Calculated properties

Q: What does GGA-PBEsol give for WMoIrAl in Pmmm?
A: The polycrystalline P-wave velocity is 5.398 km/s, the isotropic aggregate VS is 2.759 km/s and the Debye temperature from elastic constants is 376.1 K.

Task: estimate the r²SCAN result for CsHO in Cmc21.
Answer: lowest zone-center optical phonon frequency (negative if imaginary) 54.16 1/cm, direction-averaged optical dielectric constant 2.772 and direction-averaged n(0) 1.665

Task: estimate the vdW-DF-C09 result for Na₂BaSiS₄ in I4̄2m.
Answer: V/N 24.1 Å³ per atom

Q: What does r²SCAN give for tetragonal perovskite lead(II) titanate?
A: The a-axis length is 3.842 angstrom, the crystal density is 7.600 g/cm3, the mean nearest-neighbour distance is 1.982 angstrom and the average distance between Pb and its 8 nearest neighbours is 2.644 angstrom.
Experimentally, PbTiO3 (P4mm) has a = 3.901, c = 4.15 Å (300 K, synchrotron powder XRD) and a density of 7.9 g/cm³ (single crystal).

Q: What does HISS give for ZrReS₄ in Cm?
A: The N(E) within ~0.2 eV of EF is 0.150 states/eV per atom.

Task: estimate the r2SCAN-L result for PtIr₂Cu₃ in P6̄m2 (under biaxial strain of +2.25% in the (0001) plane).
Answer: V/N 14.0 Å³ per atom

Task: estimate the TASK result for Sr₃AsBr₃ in Pm3̄m.
Answer: average electron effective mass 0.44 m0

Task: estimate the r2SCAN+D3(BJ) result for hafnium trisulphide (HfS₃) in P2₁/m (under uniaxial strain of +3% in the [100] direction, other dimensions fixed).
Answer: strain-induced change in total energy 6.018 meV/atom and uniaxial normal stress (compression negative) 2.961 GPa

Q: What does HSE give for calcium molybdenum oxide (CaMoO₄) in P4/nbm?
A: The computed Eg (direct) is 4.356 eV.
In the lab, CaMoO4 (tetragonal scheelite, I41/a) shows a band gap of 3.79 eV (powder, UV-vis diffuse reflectance).

Task: estimate the r²SCAN result for Co6SiGe in Fm-3m.
Answer: enthalpy of formation -0.05 eV per atom

Task: estimate the HSE result for BaLaAuO₄ in I4mm.
Answer: lowest zone-center optical phonon frequency (negative if imaginary) -81.01 1/cm

Task: estimate the GGA-PBEsol result for BeZnSn₂N₄ in I4̄ (remark: without LO-TO splitting).
Answer: highest Γ-point phonon frequency 642 1/cm

Q: What does GGA-PBEsol give for Ba₃Au₂Zn₂As₄ in P3̄m1?
A: The lowest zone-center optical phonon frequency (negative if imaginary) is 31.82 1/cm.

Q: What does HSE give for LuInSe₂ in R3m (under biaxial strain of +1% in the (0001) plane)?
A: The computed Eg (direct) is 2.059 eV, the strain-induced change in total energy is 1.366 meV/atom and the average of the two in-plane principal stresses (tension taken as positive) is 0.772 GPa.

Q: What does HSEsol give for GaAl₂P₂N in Imm2?
A: The computed Eg (direct) is 1.555 eV.

Q: What does optB88-vdW give for hexagonal cadmium(II) telluride (under uniaxial strain of +1% in the [0001] direction, other dimensions fixed)?
A: The lowest zone-center optical phonon frequency (negative if imaginary) is 28.90 1/cm.

Task: estimate the DFT-LDA result for L12 Pt3Ag in Pm-3m (+0.8% uniaxial strain along [001]) (remark: without LO-TO splitting).
Answer: highest Γ-point phonon frequency 216 1/cm

Task: estimate the GGA-PBEsol result for Y₂ZrAs₃ in I4/mmm.
Answer: single-crystal elastic constant C33 244.7 GPa, single-crystal elastic constant C44 42.43 GPa, ν_VRH 0.237, polycrystalline P-wave velocity 5.390 km/s, isotropic aggregate VS 3.164 km/s and Debye temperature from elastic constants 371.5 K

Task: estimate the HSE result for HfZrCrMo₃ in R3m.
Answer: V/N 17.1 Å³ per atom

Task: estimate the r²SCAN result for MoNi₂Al in P4/mmm.
Answer: a-axis length 2.680 angstrom, unit-cell edge length c 6.831 angstrom, crystal density 8.133 g/cm3 and mean nearest-neighbour distance 2.502 angstrom

Q: What does GGA-PBEsol give for InGaAl₂N₄ in I4̄ (under biaxial strain of -1.5% in the (001) plane)?
A: The computed Eg (direct) is 2.065 eV.

Task: estimate the GGA-PBEsol result for ScBi₂O₄Br in P4/mmm.
Answer: directional harmonic mean hole mass ⟨1/mh*⟩⁻¹ 0.774 m0, Voigt–Reuss–Hill shear modulus 42.55 GPa, isotropic Young's modulus in the Voigt–Reuss–Hill (VRH) scheme 108.4 GPa, single-crystal elastic constant C11 177.5 GPa and single-crystal elastic constant C12 104.1 GPa

Task: estimate the r2SCAN+D3(BJ) result for NbTe₂IBr in P1̄.
Answer: crystal density 5.944 g/cm3, mean nearest-neighbour distance 2.781 angstrom, a-axis length 7.056 angstrom, unit-cell edge length b 7.057 angstrom, unit-cell edge length c 7.888 angstrom and average distance from the Te site to its first coordination shell 2.649 angstrom

Task: estimate the MS-B86bl result for ScZrRuPt in F-43m.
Answer: V/N 17.5 Å³ per atom